Calculated properties

calcium metavanadate (CaV2O6) (C2/m, no. 12) | DFT-r2SCAN (remark: with a line 91% as strong at 137 cm⁻¹) | strongest Raman line between 120 and 400 cm⁻¹: 162 cm⁻¹
chalcopyrite cadmium germanium diarsenide (I-42d, no. 122) | G0W0@r2SCAN (with r2SCAN's spin-orbit coupling added) | computed least direct gap by G0W0 with spin-orbit coupling: 0.36 eV | computed excess of the least direct gap over the band gap by G0W0 with spin-orbit coupling: 0.00 eV
Tl2CuCdScTe4 (C2/m, no. 12) | DFT-r2SCAN | energy of formation: -0.67 eV/atom
PrNi4B (P6/mmm, no. 191) | DFT-r2SCAN | density: 8.38 g/cm³ | energy above competing phases: -8 meV/atom | states at Fermi level: 0.38 per eV per atom
dimagnesium silicate (Mg2SiO4) (R-3, no. 148) | DFT-HSE06 | volume: 12.5 Å³/atom; vs lab value: Mg2SiO4 (Pnma): volume = 10.34 Å³/atom (296 K, diffraction)
Hf3GeO8 (I-42m, no. 121) | DFT-r2SCAN (remark: without LO-TO splitting) | top optical phonon: 771 cm-1
Nb12SnGe3 (Fm-3) | DFT (LDA) | net moment: 0.00 μB/atom
ZnMn2WN4 (Pmn2_1, no. 31) | DFT-HSE06 | volume: 12.8 Å³/atom
Ti4GeB2N2 (P-6m2), (10-11) surface | DFT-r2SCAN | surface energy: 2.03 J/m2
α-MgH2 (P42/mnm) | DFT-r2SCAN | density: 1.45 g/cm³ | energy above competing phases: -265 meV/atom | cohesive energy: 2.39 eV/atom; vs lab value: density = 1.45 g/cm³ (tetragonal, 298 K), cohesive energy = 658.3 kJ/mol (enthalpy of atomisation at 298 K)
tristrontium diarsenate (Sr3(AsO4)2) (R-3m, no. 166), (01-15) slab | DFT-r2SCAN | surface energy: 0.75 J/m2
GeSiTe3 (C2), temperature: 600, bands: hse06, carriers: electrons, doping: 19 | AMSET without the carriers' screening of phonons (r2SCAN's bands fitted to HSE06's, with spin-orbit coupling) | Seebeck coefficient with 10¹⁹ electrons per cm³ at 600 K by AMSET: -419 μV/K
SrCaHgGe(101) surface (P4/nmm, no. 129) | DFT-r2SCAN | ionization energy: 2.90 eV
ZnAl3ZrN5 (R3m, no. 160) | DFT-r2SCAN | volume: 11.2 Å³/atom
Fe3Rh (Fm-3m, no. 225) | G0W0@PBEsol | lifetime of electrons at 2 eV by G0W0 from PBEsol: 3.4 fs | inelastic mean free path of electrons at 2 eV by G0W0 from PBEsol: 1.2 nm | inelastic mean free path of electrons at 5 eV by G0W0 from PBEsol: 1.1 nm | lifetime of holes at 2 eV by G0W0 from PBEsol: 3.6 fs | inelastic mean free path of holes at 2 eV by G0W0 from PBEsol: 0.8 nm | ratio of majority to minority electrons' paths at 2 eV by G0W0 from PBEsol: 23.6
Tl2GaGe2Si2BO12 (I-4, no. 82), temperature: 100 | DFT-r2SCAN | lattice thermal conductivity along c at 100 K by the Boltzmann equation in r2SCAN: 0.88 W/(m K)
Al9O12(NO2)F2 (P-1, no. 2) | r2SCAN+rVV10 | volume: 9.4 Å³/atom
Bi3TeO7 (C222_1, no. 20) | DFT-r2SCAN | root-mean-square Fermi velocity: 2.93 10⁵ m/s | plasma frequency along a: 0.64 eV | plasma frequency along b: 0.65 eV | plasma frequency along c: 2.22 eV
BaCaSn2Te2O12 (P312) | DFT-r2SCAN | energy above competing phases: -1 meV/atom
Li4Mg4Pt2Au2In3Al(001) surface (Cmm2, no. 35) | DFT-r2SCAN | surface energy: 0.98 J/m2
CeTh4O10 (I4/mmm, no. 139) | DFT-HSE06 | energy of formation: -3.91 eV/atom
Heusler LiPd2Ga (Fm-3m, no. 225) | DFT-r2SCAN | spin polarisation of the current, negative for the minority spin: 0.00 %
IrSi2 (Fm-3m, no. 225) | r2SCAN+rVV10 | volume: 15.2 Å³/atom
Ba4Zn4Sn19 (I-43m, no. 217) | r2SCAN+rVV10 | volume: 30.4 Å³/atom